DFT results

With r²SCAN+U with independent particles and r²SCAN+U's gap, where absorption reaches 1 per μm, we obtain for W3CuY4Ba8O24 (I4/mmm) (remark: by direct transitions alone, 1.09 eV above the indirect gap) an E(α = 1 μm⁻¹) of 2.56 eV.
Calculations on IrMnZr (Imma) with DFT (r2SCAN) yield a ρ_calc of 11.49 g/cm³, a formation energy with respect to competing phases of -38 meV atom⁻¹, a cohesive energy (E_coh) of 6.05 eV/atom and a DOS at E_F of 0.63 per eV per atom.
With HSE06+D3, we obtain for TaCu3Te3S (R3m) a computed VBM–CBM gap of 1.60 eV.
With r²SCAN+rVV10, we obtain for NaCl-type NdSb (remark: 4f moments left out) a magnetization M of 0.00 μ_B/atom. Measurements on it find a saturation moment per atom of 1.405 μB (single crystal, in a saturating field, 1.8 K, high-field magnetization).
With hybrid DFT (HSE06), we obtain for GaZn3LuO6 (R3m) a computed VBM–CBM gap of 3.27 eV.
Calculations on the Zn2RuSc(211) surface (Fm-3m) with DFT (r2SCAN) yield an electron work function of 3.94 eV.
Calculations on Sc3GeSe2 (Immm) with DFT (r2SCAN) yield a computed VBM–CBM gap of 0.00 eV.
Calculations on rhombohedral MoB2 with r²SCAN+rVV10 yield a computed VBM–CBM gap of 0.00 eV. When MoB2 (phase not stated) is measured, the band gap is 0 eV (a metal, no gap).
With DFT (r2SCAN), we obtain for LuAsO4 (I4_1/amd) a κ_lat along the a axis at room temperature from the phonon Boltzmann equation in r2SCAN of 9.76 W/(m K), a κ_lat,b (300 K, BTE, r2SCAN) of 9.76 W/(m K), a c-axis lattice thermal conductivity at room temperature from the Boltzmann transport equation with r2SCAN of 12.43 W/(m K), a phonon mean free path at which the normalized cumulative κ_L reaches 0.5 (BTE with r2SCAN, T = 300 K) of 50.6 nm, an average LTC at room temperature excluding isotope scattering, from r2SCAN Boltzmann transport calculations of 10.66 W/(m K) and a four-phonon contribution to the total scattering rate of heat-carrying phonons at room temperature (BTE, r2SCAN) of 4.0 %.
With r²SCAN+rVV10, we obtain for the Mg4Te3Se(110) surface (Pmn2_1) an E_surf of 0.46 J m⁻².
With DFT (r2SCAN), we obtain for In10CaO16 (R3m) a highest principal lattice thermal conductivity (LTC) at room temperature from an r2SCAN phonon BTE calculation of 5.88 W/(m K).
With BSE on r²SCAN, we obtain for NaSrDyWO6 (F-43m) a linear dichroism at the O 1s absorption edge of 0.00 Mb and a BSE core-exciton binding energy of the first O K-edge peak of 1.6 eV.
With Boltzmann equation in r²SCAN+U, we obtain for wolframite-type MnMoO4 (P2/c) a relative contribution of phonon coherences to the lattice thermal conductivity at room temperature (BTE, r2SCAN+U) of 7.66 % and a r2SCAN+U BTE mode-averaged phonon linewidth normalized by frequency at room temperature of 2.36 %.
With DFT (r2SCAN), we obtain for the (111) surface of purple plague (AuAl2) (Fm-3m) an E_surf of 1.21 J m⁻².
Calculations on K2LiInAs2 (Cmce) with HSE06 with spin-orbit coupling yield a difference between the direct and fundamental band gaps (HSE06+SOC) of 0.02 eV and a HSE06 band gap reduction due to spin-orbit coupling of 0.08 eV.
With r²SCAN+rVV10, we obtain for Zn4TeS3 (Pmn2_1) a formation energy of -0.83 eV/atom.
Calculations on Mg2In2Te5 (C2) with r²SCAN+rVV10 yield a shear modulus μ of 13 GPa and a Young's modulus of elasticity of 34 GPa.
With DFT (r2SCAN), we obtain for the (130) surface of Cd2ZnSe3 (Imm2) an E_surf of 0.49 J m⁻².
With DFT (r2SCAN), we obtain for Sn3Cu2La3 (Cmcm) (remark: the magnetic order is undecided) a magnetization M of 0.00 μ_B/atom.
Calculations on NpGdTe4 (P4mm) with DFT (r2SCAN) yield a computed VBM–CBM gap of 0.00 eV.
With r²SCAN+rVV10, we obtain for Pt2Mo (Immm) a formation energy of -0.39 eV/atom.
With DFT (r2SCAN), we obtain for In5S7 (C2/m) a computed VBM–CBM gap of 0.00 eV.
Calculations on SnCdSbP (Cc) with hybrid DFT (HSE06) yield a computed VBM–CBM gap of 0.52 eV.
Calculations on Bi2Tl3K3 (Cmcm) with DFT (r2SCAN) yield a ρ_calc of 6.24 g/cm³, a formation energy with respect to competing phases of 0 meV atom⁻¹, a cohesive energy (E_coh) of 2.01 eV/atom and a DOS at E_F of 0.25 per eV per atom.
With DFT (r2SCAN), we obtain for the Mo8W2Nb(20-1) surface (C2/m) an electron work function of 3.89 eV.
With DFT (r2SCAN), we obtain for GaMo2C MAX phase (P6_3/mmc) a degree of cancellation of the positive thermal expansivity contribution by negative-γ phonon modes at room temperature (r2SCAN meta-GGA) of 0.00 % and an α_V/3 at room temperature (r2SCAN, full QHA) of 7.9 ppm/°C.
With optB86b-vdW, we obtain for GaRhSr2 (R3m) a formation energy of -0.47 eV/atom.
Calculations on ZnSb2O6 (P42/mnm) with hybrid DFT (HSE06) yield a computed smallest direct gap of 2.85 eV, a computed electronic band gap E_g with SOC included of 2.86 eV, a ρ_calc of 6.62 g/cm³ and a formation energy with respect to competing phases of -117 meV atom⁻¹. In the lab, it shows a band gap of 3.35 eV (powder, UV-vis diffuse reflectance) and a density of 6.75 g/cm³ (tetragonal, C4 type).
With strained cells' stresses (r²SCAN), we obtain for ilmenite-type SnZnO3 (R-3) a longitudinal elastic stiffness given to AMSET of 234 GPa.
With r²SCAN+U, we obtain for α-VO5S a shear modulus μ of 49 GPa and a Young's modulus of elasticity of 112 GPa.
With Boltzmann equation in r²SCAN+rVV10, we obtain for Cu2In2Te3S (C2) a wave-like tunneling fraction of the lattice thermal conductivity at room temperature from the Boltzmann transport equation with r2SCAN of 1.27 %, a κ_L,max/κ_L,min at room temperature (r2SCAN, BTE) of 1.08, a worst-direction phonon thermal conductivity k_ph at room temperature (Boltzmann transport, r2SCAN) of 5.40 W/(m K), a mean relative phonon linewidth at room temperature (BTE, r2SCAN) of 1.62 % and a directionally averaged lattice thermal conductivity κ_L at room temperature from the r2SCAN phonon BTE of 5.61 W/(m K).
Calculations on CdBaOTe (P6_3mc) with DFT (r2SCAN) yield an electronic part of the relative permittivity at the r²SCAN level of 5.41.